Simulation summary

1. Zr6FeCu (I4/mmm, tetragonal): DFT (r2SCAN) EFG tensor eigenvalue V_zz for Fe -1.33 ×10²¹ V/m², (V_xx − V_yy)/V_zz at the Fe site 0.13, EFG tensor eigenvalue V_zz for Cu -1.79 ×10²¹ V/m², (V_xx − V_yy)/V_zz at the Cu site 0.02, magnitude of e²qQ/h at the Cu site 9.54 MHz, maximum copper nuclear quadrupole resonance (NQR) frequency 4.77 MHz
2. LaCuF6 (R-3): DFT (r2SCAN) EFG tensor eigenvalue V_zz for La -0.34 ×10²¹ V/m², (V_xx − V_yy)/V_zz at the La site 0.00, magnitude of e²qQ/h at the La site 1.70 MHz, maximum lanthanum nuclear quadrupole resonance (NQR) frequency 0.364 MHz, EFG tensor eigenvalue V_zz for Cu 0.061 ×10²¹ V/m², (V_xx − V_yy)/V_zz at the Cu site 0.00
3. SrCaAuP (F-43m): DFT (r2SCAN) E_form -1.02 eV atom⁻¹
4. La3Sb2As (Immm, orthorhombic): r²SCAN+rVV10 lanthanum 5d occupation number per atom 1.9, lanthanum 4f occupation number per atom 0.2, centroid of the occupied La 4f PDOS (E_F = 0) -1.17 eV, antimony 5s occupation number per atom 1.5, centroid of the occupied Sb 5s PDOS (E_F = 0) -8.40 eV, antimony 5p occupation number per atom 3.8
5. KNa2CrH6 (P21/c, monoclinic): DFT (r2SCAN) μ_0M 0.27 T
6. TlYGeCl6 (P312): r²SCAN+rVV10 shear modulus 4.9 GPa, modulus of elasticity in tension 13.7 GPa, Poisson's ratio 0.38, density ρ 3.51 g/cc, K 16.5 GPa, universal elastic anisotropy index 4.4
7. Eu5Bi3 (P63/mcm, hexagonal): r²SCAN+rVV10 cell volume per atom 34.5 Å³/atom [experimental value: volume = 36.20 Å³/atom (diffraction)]
8. CsCaVO4 (P21/m, monoclinic): DFT (r2SCAN) EFG tensor eigenvalue V_zz for Cs -9.08 ×10²¹ V/m², (V_xx − V_yy)/V_zz at the Cs site 0.52, magnitude of e²qQ/h at the Cs site 0.753 MHz, maximum cesium nuclear quadrupole resonance (NQR) frequency 0.157 MHz, EFG tensor eigenvalue V_zz for Ca 1.52 ×10²¹ V/m², (V_xx − V_yy)/V_zz at the Ca site 0.65
9. C4H4AgN3O2 (Pca21, orthorhombic): hybrid DFT (HSE06) calculated E_gap 5.20 eV
10. Ca2ZrWO6 (P21/c, monoclinic): r²SCAN+U cell volume per atom 12.5 Å³/atom
11. AgAuSe (Cc, monoclinic): r²SCAN+rVV10 calculated E_gap 1.23 eV
12. Ba2PdIn4Ga3 (P-4m2, tetragonal): DFT (r2SCAN) E_form -0.53 eV atom⁻¹
13. CuZn2IrO6 (P21/c, monoclinic): DFT (r2SCAN) shear modulus 61.3 GPa, modulus of elasticity in tension 162 GPa, Poisson's ratio 0.32, density ρ 7.66 g/cc, K 138 GPa, universal elastic anisotropy index 1.1
14. Na2CdNiF6 (P21/c, monoclinic): r²SCAN+U shifted to the HSE06 gap threshold energy for direct absorption of 1 per micrometer 6.40 eV, calculated absorption threshold measured from the band-gap energy 1.11 eV, threshold energy for direct absorption of 10 per micrometer 7.34 eV, linear absorption coefficient (direct transitions, 589 nm) 0.00 per μm, η_max of an ideal 0.5 μm thick solar cell (direct transitions only) 0.0 %
15. Ca2Rh3PtSn4 (P-4m2, tetragonal): DFT (r2SCAN) (remark: metallic, and in good metals electrons carry most of the heat) K/G 4.72, longitudinal speed of sound 4.04 km s⁻¹, sound velocity v_T (shear mode) 1.64 km s⁻¹, mean acoustic wave velocity 1.86 km s⁻¹, T_D 199 K, κ_L,min 0.53 W/m·K
16. Sr3Ir2O7 (P2/c, monoclinic), 193Ir Mössbauer spectroscopy: DFT (r2SCAN) Ir isomer shift relative to Ir metal -1.24 mm/s
17. Fr2K(CO3)2 (C2/m, monoclinic): DFT (r2SCAN) wavelength of the dip in R(λ) 590 nm, reflectance at the local minimum of the reflection spectrum 2 %
18. Ba2MgAl3Sn4 (P-4m2, tetragonal): DFT (r2SCAN) ω_p 4.70 eV, Fermi velocity v_F (rms) 9.40 ×10⁵ m/s, resistivity–mean free path product (ρλ) 23.1 ×10⁻¹⁶ Ω m², lowest free-carrier plasma energy 0.92 eV, largest principal value of ω_p 5.72 eV, resistivity × MFP along the best axis 15.9 ×10⁻¹⁶ Ω m²
19. BaCo2(AsO4)2 (R-3): r²SCAN+U μ_0M 0.41 T
20. Ag2Al2GeO6 (C2/m, monoclinic): r²SCAN shifted to the HSE06 gap threshold energy for direct absorption of 1 per micrometer 4.75 eV, calculated absorption threshold measured from the band-gap energy 1.75 eV, threshold energy for direct absorption of 10 per micrometer 5.43 eV, linear absorption coefficient (direct transitions, 589 nm) 0.00 per μm, η_max of an ideal 0.5 μm thick solar cell (direct transitions only) 0.1 %
21. ZnAu2O4 (I41/amd, tetragonal): DFT (r2SCAN) bulk modulus B 86 GPa
22. Y2BiRuO8 (Cmmm, orthorhombic): hybrid DFT (HSE06) calculated E_gap 1.63 eV
23. lanthanum polyphosphate (Cc, monoclinic): r²SCAN shifted to the HSE06 gap refractive index at 589 nm for light polarized along b 1.54, refractive index at 589 nm nearly normal to the ab plane 1.54, n(589 nm) at 4° from the a axis 1.55 [experimental value: LaP3O9 (amorphous): refractive index = 1.6 (at 546.1 nm)]
24. La3MnC3 (Cmcm): DFT (r2SCAN) maximum integrated spin magnetization within an atomic sphere 0.71 μB
25. C8H6Br2Cu2N4 (P21/c, monoclinic): r²SCAN+rVV10 bulk modulus B 20 GPa
26. ZrTi2Ni2 (P4/mbm, tetragonal): DFT (r2SCAN) ω_p 2.72 eV, Fermi velocity v_F (rms) 2.15 ×10⁵ m/s, resistivity–mean free path product (ρλ) 16.7 ×10⁻¹⁶ Ω m², lowest free-carrier plasma energy 2.11 eV, largest principal value of ω_p 3.64 eV, resistivity × MFP along the best axis 9.97 ×10⁻¹⁶ Ω m²
27. TiVRhIn (F-43m, cubic): DFT (r2SCAN) indium 5s occupation number per atom 1.2, band center ε_5s − E_VBM of occupied In states -7.09 eV, indium 5p occupation number per atom 2.6, band center ε_5p − E_VBM of occupied In states -3.39 eV
28. Ca2MgZn4Al3 (P-4m2, tetragonal): DFT (r2SCAN) unscreened free-electron (Drude) plasma energy 5.94 eV, lowest plasmon energy ħω_pl 12.30 eV, negative of the ratio of the real to the imaginary part of the permittivity at 633 nm 0.09, α_s (opaque sample) 34 %, visible light transmission (VLT) through a 10 nm film 23 %, width of the hyperbolic region 0.00 eV
29. Co6OF11 (C2, monoclinic): r²SCAN+U shifted to the HSE06 gap long-wavelength index of refraction 1.68, electronic part of the relative permittivity (ε_el) 2.82, real refractive index (589 nm) 1.75, long-wavelength Δn 0.244, birefringence value (Δn) at λ = 589 nm 0.360, V_d 8.4
30. KNO (C2/m, monoclinic): r²SCAN shifted to the HSE06 gap calculated absorption threshold measured from the band-gap energy 0.22 eV, threshold energy for direct absorption of 10 per micrometer 4.62 eV, linear absorption coefficient (direct transitions, 589 nm) 0.00 per μm, η_max of an ideal 0.5 μm thick solar cell (direct transitions only) 0.0 %
31. Ca4SiSb (P4/mmm, tetragonal): DFT (r2SCAN) ⟨q_Bader⟩(Ca) 1.32 e, ⟨q_Bader⟩(Si) -2.92 e, ⟨q_Bader⟩(Sb) -2.36 e
32. Co3InB (Pm-3m, cubic): DFT (r2SCAN) boron 2p occupation number per atom 2.7, centroid of the occupied B 2p PDOS (E_F = 0) -4.52 eV